Calculated properties

Fe3Ge (space group Pm-3m) by AM05 → mean atomic volume 11.5 Å^3/atom [measured: Fe3Ge (P63/mmc): volume = 12.21 Å³/atom (diffraction)]
Ga2AlBP4 (space group Amm2, #38) by GFN1-xTB (tight binding) → mean atomic volume 19.6 Å^3/atom
Ni5Al3 (space group Cmmm, #65) by PET-OMat-S (machine-learned potential) → mean atomic volume 11.6 Å^3/atom
Y3InN (space group Pm-3m, #221) by PET-OMat-S (machine-learned potential) → mean atomic volume 22.4 Å^3/atom
B2NP (space group P-4m2, #115), at a pressure of 4 GPa by PET-OMAD-S (machine-learned potential) → mean atomic volume 8.4 Å^3/atom
Ga3NAs2 (space group I-4m2) by LDA → mean atomic volume 18.1 Å^3/atom
TaW2B6 (space group R-3m, #166) by HSE06 → mean atomic volume 8.8 Å^3/atom
stannite copper cadmium tin selenide by r²SCAN → mean atomic volume 24.6 Å^3/atom [measured: volume = 24.26 Å³/atom (diffraction)]
W2GaC (space group R3m, #160), (0001)-plane biaxial strain: -1.2% by PBEsol → mean atomic volume 12.8 Å^3/atom
Ti4InSiC2 (space group P-6m2, #187) by LDA → mean atomic volume 13.3 Å^3/atom
Hf2ZrWN4 (space group P3m1, #156) by r2SCAN+SOC → mean atomic volume 11.3 Å^3/atom
Na (space group Im-3m) by HISS → mean atomic volume 38.7 Å^3/atom [measured: volume = 39.49 Å³/atom (293 K, diffraction)]
RbK2LaCl6 (space group R3, #146), uniaxial strain ∥ [0001]: +3% by PET-MAD-S 1.6 (machine-learned potential) → mean atomic volume 36.5 Å^3/atom
Nb4AgPd (space group Cmmm, #65) by N12 → mean atomic volume 16.9 Å^3/atom
yttrium pyrogermanate (space group P2_1/m, #11) by PBEsol → mean atomic volume 13.6 Å^3/atom [measured: Y2Ge2O7 (P43212): volume = 13.01 Å³/atom (295 K, diffraction)]
CaYNO (space group P4/mmm, #123) by TM → mean atomic volume 14.3 Å^3/atom
Zr2CS MAX phase (space group P63/mmc), -1.5% biaxial strain in the (10-10) plane by PBEsol → mean atomic volume 14.7 Å^3/atom [measured: unstrained Zr2CS (P63/mmc): volume = 15.12 Å³/atom (diffraction)]
AgPbBr3 (space group Pm, #6), (001)-plane biaxial strain: +1.2% by r2SCAN+rVV10 → mean atomic volume 35.1 Å^3/atom
ZB gallium arsenide by BLYP → mean atomic volume 25.5 Å^3/atom [measured: volume = 22.59 Å³/atom (diffraction)]
TaVRh2 (space group P4/mmm, #123) by HSE06 → mean atomic volume 14.4 Å^3/atom
BaAgC2 (space group P4/mmm, #123) by PBEsol → mean atomic volume 18.5 Å^3/atom
Ni2CuSn (space group P6_3/mmc, #194) by BEEF-vdW → mean atomic volume 14.6 Å^3/atom [measured: Ni2CuSn (Fm-3m): volume = 13.05 Å³/atom (diffraction)]
Cs2KAuF6 (space group Fm-3m, #225) by HSEsol → mean atomic volume 19.5 Å^3/atom
TaIrCoAl (space group R3m, #160) by PBEsol → mean atomic volume 14.1 Å^3/atom